Computed values

## ordered Hf0.5Zr0.5O2 [P-4m2, no. 115], +1.2% biaxial strain in the (100) plane
DFT-PBEsol results
theoretical electronic band gap: 4.19 eV

## Cu2SiPAs [P4mm, no. 99]
PET-OMat-S (machine-learned potential) results
average volume per atom: 16.4 Å^3/atom

## willemite-II Si3N4, +3% biaxial strain in the (001) plane
GFN1-xTB (tight binding) results
average volume per atom: 10.7 Å^3/atom
observed: unstrained Si3N4 (P63/m): volume 10.40 Å³/atom (295 K, diffraction)

## Sn2Bi2Se5 [Cm, no. 8]
DFT-r2SCAN results
average Bi-site bond length (6 nearest neighbors): 2.974 angstrom

## Zr3S [P6_322, no. 182]
SevenNet-0 (machine-learned potential) results
remark: doubtful: it relaxed to a cell whose proportions differ from the given one's by over 8%
E_form: -0.68 eV per atom

## TaHf2NbGe4 [Pmmm, no. 47], +2.4% biaxial strain in the (001) plane
DFT-r2SCAN results
theoretical electronic band gap: 0.00 eV

## Sr2RuNbO6 [P4/mbm, no. 127]
DFT-PBEsol results
E_form: -2.53 eV per atom

## WSn3STe7 [Pm, no. 6], on the lattice of WMo3STe7
r2SCAN+rVV10 results
density of states within about 0.4 eV of the Fermi energy: 0.455 states/eV per atom